DFT results

Formula; Symmetry; System; experiment; Functional; Remark; Computed band gap [eV]
Se2 Te2 Ti1 Zr1; P3m1, #156; -; -; HISS; -; 0.00
Ir1 Si3 Ti2; P4/mmm, #123; -; -; HSEsol; -; 0.00
Ba1 Ga2 Pt2 Sn4 Sr1; Amm2, #38; -; -; rVV10; -; 0.00
TeAsCl; P3m1; -; -; HSE06+D3; -; 1.76
Ge1 Pb1 Se2; P4/nmm, #129; -; -; HSEsol; -; 0.50
Ca1 La2 O6 Ti1; R3, #146; same cell size and shape as CaLa2HfO6; -; hybrid DFT (HSE06); -; 5.16
TiTaCu2; P2/m; -; -; HISS; -; 0.00
Si5 Sn1; I-4m2, #119; uniaxially strained by -1.5% along [001]; -; MS2; -; 0.63
Mo5W; P4/mmm; on the lattice of Ta5W; -; HISS; -; 0.00
Bi1 Br6 Cd1 Cs1; P312, #149; -; -; HISS; -; 4.73
InAsO4; Cmmm; -; -; TPSSh; -; 1.22
LaAlGe; P6/mmm; -; LaAlGe (I41md): band gap 0 eV (a metal, no gap); DFT (r2SCAN); -; 0.00
Al2 Ga1 N3; Imm2, #44; -; Al2 Ga1 N3 (alloy, P63mc): band gap 4.87 eV (film, optical transmittance and reflectance); r2SCAN+rVV10; -; 3.83
Au2 P1 Rb1 Se4; I222, #23; at a pressure of 1.5 GPa; -; evGW0@r2SCAN; -; 2.19
Mg1 O6 Zn5; P31m, #157; -; -; hybrid DFT (HSE06); -; 2.92
Ba1 Co1 Ge2 Rh1; I-4m2, #119; -; -; optB86b-vdW; -; 0.00
Al1 Mn1 Ru1 W1; F-43m, #216; -; -; AM05+SOC; -; 0.00
Mo1 O3; P63, #173; -; Mo1 O3 (Pnma): band gap 2.9 eV (crystalline); DD-RSH-CAM; -; 4.28
ordered Sc0.5Al0.5N; P4mm, #99; -; -; LMBJ; -; 1.28
scheelite-type LaAsO4; -; -; -; hybrid DFT (HSE06); -; 6.35
Ga2 Ge1 Se1; I-42d, #122; at a pressure of 2 GPa; -; GLLB-SC; -; 1.07
zinc-blende GaBi; F-43m; -; -; WC; -; 0.00
Si1 Te2; I-42d, #122; -; -; DFT-PBEsol; -; 0.74
Cd1 Pb3 S4; R3m, #160; at a pressure of 0.5 GPa; -; optB86b-vdW; -; 0.82
As1 B1 Ga1 N1; P-6m2, #187; (0001) biaxial strain, ε = -2%; -; LC-ωPBE; -; 4.09
B1 Mg3 N3; P4/mmm, #123; at a pressure of 4 GPa; -; hybrid DFT (HSE06); -; 1.32
HfTi2GeO8; Imm2; on the lattice of HfSn2GeO8; -; BEEF-vdW; -; 1.23
F6 K1 Li5; C2/m, #12; -; -; hybrid DFT (HSE06); -; 9.66
N4 Zr3; C2/m, #12; -; N4 Zr3 (cubic (c-N4 Zr3), I-43d): band gap 1.6 eV; r2SCAN0; -; 2.67
Ga1 Mg1 Ni2; P4/mmm, #123; -; -; HISS; doubtful: it relaxed to a cell whose proportions differ from the given one's by over 8%; 0.00
anhydrite (CaSO4); -; -; -; DFT (LDA); -; 5.94
Ga1 O8 P1 V2; C2/m, #12; -; -; hybrid DFT (HSE06); -; 2.13